Compound, Space group, Functional, Remark, Formation energy [eV atom⁻¹], experimental value
triclinic GaScZnSeS₂Te, P1, DFT (r2SCAN), -, -1.06, -
monoclinic VHf₂CN₂, Cm, vdW-DF3-opt1, doubtful: it includes the strain energy of another functional's geometry, -1.09, -
rhombohedral MgCa₂Si₃, R3̄m, hybrid DFT (HSE06), -, -0.26, -
In2PSb, I-42d, SCAN, doubtful: it includes the strain energy of another functional's geometry, -0.23, -
hexagonal ordered Mo₀.₇₅W₀.₂₅N₂, P6̄m2, RPA@r2SCAN, -, -0.21, -
trigonal CaGeSeO₆, P312, DFT-LDA, doubtful: it includes the strain energy of another functional's geometry, -1.99, -
orthorhombic ordered K₂Si₀.₅Ge₀.₅As₂, I222, AM05, -, -0.41, -
AlB3Sb3As, Pm, SevenNet-l3i5 (machine-learned potential), -, 0.31, -
tetragonal MoW₂Si, P4₂/mmc, DFT (r2SCAN), -, -0.15, -
tetragonal Al₃CuNiIr, P4mm, hybrid DFT (HSE06), -, -0.71, -
rhombohedral Mg₃Ba₂Ge, R3̄m, DFT-LDA, -, -0.31, -
In4SbAs3, Pm-3m, DFT (PBEsol), -, -0.01, -
monoclinic InPS₂Se₂, C2, DFT-LDA, doubtful: it includes the strain energy of another functional's geometry, -0.32, -
orthorhombic CsFr₃Br₄I₄, Amm2, PET-MAD-S 1.6 (machine-learned potential), -, -1.39, -
rhombohedral Al₂Ga₃N₄Sb, R3m, DFT (PBEsol), -, -0.71, -
hexagonal PtSrAs, P6̄m2, vdW-DF2, -, -1.08, -
monoclinic Be₂Ge₂PBiAs₂, C2, r2SCAN+D3(BJ), -, -0.10, -
tetragonal ScLuAs₂O₈, I4̄m2, DFT (PBEsol), -, -2.36, -
SrLa2ZrO6, R-3, DFT (PBEsol), -, -3.34, -
LaCuGaAl2, Imm2, DFT (r2SCAN), -, -0.53, -
GaIn6P2As5, R3m, DFT (r2SCAN), -, -0.39, -
cubic ordered InSb₀.₇₅P₀.₂₅, P4̄3m, PET-OMAD-S (machine-learned potential), -, -0.08, -
trigonal AlIr, P3m1, DFT (r2SCAN), -, -0.45, "AlIr (Pm-3m): formation enthalpy -185 kJ/mol, or -0.961 eV per atom (give or take 0.018, by direct synthesis calorimetry)"
monoclinic Sc₄PAsBiSb, P2/m, DFT (PBEsol), -, -1.16, -
rhombohedral InCu₃Mg₃, R3̄m, DFT (r2SCAN), -, -0.01, -
NaIn2Cl3, Immm, BLYP, doubtful: it relaxed to a cell whose proportions differ from the given one's by over 8%, -1.31, -
YAgP, P-6m2, hybrid DFT (HSE06), -, -0.83, -
tetragonal Zn₂NbTi, P4/mmm, OFR2, -, -0.18, -
tetragonal PdCoMn₄Mo₆, I4/mmm, PET-OMat-S (machine-learned potential), -, 0.14, -
CaSiO2S, P4mm, DFT (r2SCAN), -, -2.44, -
HfTaNb2C4, Cmmm, MS0, -, -0.63, -
tetragonal ordered Sr₂.₅Ca₀.₅MgAg₂, I4/mmm, DFT (r2SCAN), -, -0.16, -